DFT results

Task: estimate the r2SCAN result for ClCoO₃Sr₂ (No. 129) (spins ferromagnetic) (remark: doubtful: the run may have ended in a false, metastable or unconverged electronic or spin state).
Answer: E_form -2.39 eV/atom

Q: What does HSE06 give for wurtzite ZnSe (P63mc) (-1.5% uniaxial strain along [1-100])?
A: The unit cell dimension a is 3.987 angstrom, the cell length c is 6.621 angstrom, the mass density is 5.203 g cm⁻³, the average nearest-neighbor distance ⟨dNN⟩ is 2.456 angstrom, the shortest Zn nearest-neighbour distance is 2.456 angstrom and the distance from zinc to the furthest atom in its first coordination sphere is 2.471 angstrom.
In experiments on unstrained ZnSe (hexagonal, P63mc), a = 3.996, c = 6.53 Å. In experiments on unstrained ZnSe (wurtzite, P63mc), the density is 5.266 g/cm³.

Task: estimate the HSE06+D3 result for C₂H₇N₃O₂ (No. 2).
Answer: computed minimum direct energy gap 5.227 eV

Q: What does mBEEF give for hafnium vanadium oxide (HfVO₄) (No. 113)?
A: The E_form is -3.17 eV/atom.

Q: What does LDA give for intermetallic Pt₅Al₇ (No. 38) (remark: doubtful: it includes the strain energy of another functional's geometry)?
A: The E_form is -0.75 eV/atom.

Task: estimate the r2SCAN result for IrO2 (P42/mnm) (+1.12% shear strain between [100] and [001]).
Answer: average nearest-neighbor distance ⟨dNN⟩ 1.958 angstrom, shortest Ir nearest-neighbour distance 1.958 angstrom and distance from iridium to the furthest atom in its first coordination sphere 1.996 angstrom

Q: What does PET-MAD-S 1.6 (machine-learned potential) give for copper cadmium indium selenide (CuCd₂InSe₄) (No. 8)?
A: The mean atomic volume is 26.6 A^3/atom.

Task: estimate the r2SCAN0 result for silver pyrosilicate (Ag₆Si₂O₇) (No. 13) (-1.5% uniaxial strain along [010]).
Answer: computed band-gap energy 2.42 eV

Task: estimate the PBEsol result for intermetallic NiFe (No. 131) (started as Pmmm).
Answer: mean atomic volume 10.8 A^3/atom
In experiments on NiFe (P4/mmm), the volume is 11.49 Å³/atom (diffraction).

Task: estimate the MS0 result for indium gallium aluminum phosphide (In₃GaAl₂P₆) (No. 21) (remark: doubtful).
Answer: me* 0.19 m0

Q: What does PBEsol give for Rb4KI5 (Immm)?
A: The E_form is -1.64 eV/atom.

Q: What does rMS-RPBEl give for intermetallic CaMnAlIn₂ (No. 123) (on the lattice of BaMnAlIn2)?
A: The electron spin polarization in an energy window around EF is 21.86 %.

Q: What does HSE12 give for lanthanum osmium zinc carbide (LaOs₂Zn₂C) (No. 123)?
A: The bulk modulus is 177 GPa.

Task: estimate the vdW-DF-cx result for sodium trichloride (NaCl₃) (No. 166) (+1% uniaxial strain along [1-100], other dimensions held).
Answer: strain energy Es 0.138 meV atom⁻¹ and σ (uniaxial, tension positive) 0.147 GPa

Q: What does EAM (force field) give for intermetallic Co₄Cu₃Ni (No. 71) (remark: without LO-TO splitting)?
A: The highest-frequency Γ mode without LO–TO splitting is 305 cm-1.

Task: estimate the LDA result for C8H8O2Te2 (P-1).
Answer: computed band-gap energy 0.23 eV

Task: estimate the r2SCAN result for CuLa₂LiO₂S₂ (No. 115).
Answer: directionally averaged hole effective mass (harmonic mean) 0.867 m0

Q: What does PET-OMat-S (machine-learned potential) give for ordered Zn₀.₂₅Cd₀.₇₅Te (No. 221)?
A: The speed of sound (longitudinal, polycrystalline) is 3.311 km s⁻¹, the polycrystalline transverse sound velocity is 1.791 km s⁻¹ and the Debye temperature derived from elastic moduli is 196.4 K.

Q: What does HSE06+BSE give for cesium lithium iodide (CsLi₂I₃) (No. 115)?
A: The refractive index at λ = 589 nm from the Bethe–Salpeter equation is 2.045.

Q: What does rVV10 give for Br₅C₂Cl₆SeTa (No. 36) (remark: without LO-TO splitting)?
A: The highest-frequency Γ mode without LO–TO splitting is 711 cm-1.

Task: estimate the PBEsol result for sodium calcium indium fluoride (NaCaInF₆) (No. 143).
Answer: me* 0.56 m0

Q: What does r2SCAN+D3(BJ) give for Mo₃NbSe₆Te₂ (No. 156)?
A: The unit cell dimension a is 3.398 angstrom, the cell length c is 26.40 angstrom, the mass density is 6.980 g cm⁻³ and the average nearest-neighbor distance ⟨dNN⟩ is 2.579 angstrom.

Task: estimate the r2SCAN result for sodium lanthanum titanate (NaLaTi₂O₆) (No. 123) (+1.6% uniaxial strain along [110]).
Answer: average Poisson strain -0.402 %

Q: What does PBEsol give for zirconium nitride (Zr₃N) (No. 182)?
A: The bulk modulus is 143 GPa.

Q: What does PET-OMat-S (machine-learned potential) give for uranium cobalt phosphide (UCoP₂) (No. 139)?
A: The E_form is -0.84 eV/atom.

Task: estimate the HSE06+D3 result for AsF3 (P63) (at 4 GPa).
Answer: computed band-gap energy 6.86 eV

Task: estimate the LDA result for C2H6Zn (P21/c) (at 8 GPa).
Answer: lowest optical phonon frequency at Γ (imaginary shown as negative) 72.27 cm-1

Q: What does EAM (force field) give for intermetallic Pd₇Pb (No. 225) (at 4 GPa)?
A: The mean atomic volume is 15.9 A^3/atom.

Q: What does PET-OMAD-S (machine-learned potential) give for ZrAuSn (P63mc)?
A: The mean atomic volume is 20.2 A^3/atom.

Q: What does PBEsol+DMFT give for titanium oxide (Ti₆O) (No. 163)?
A: The largest screened d-shell local moment in the paramagnetic phase is 0.087 μ_B, the maximum equal-time d-shell moment is 1.650 μ_B and the QP mass enhancement is 1.242.

Q: What does PBEsol give for MoNbCSi (R3m) (at 3 GPa)?
A: The mean atomic volume is 13.2 A^3/atom.

Q: What does PBEsol give for lead hafnium selenide (PbHfSe₃) (No. 38)?
A: The mean atomic volume is 28.2 A^3/atom.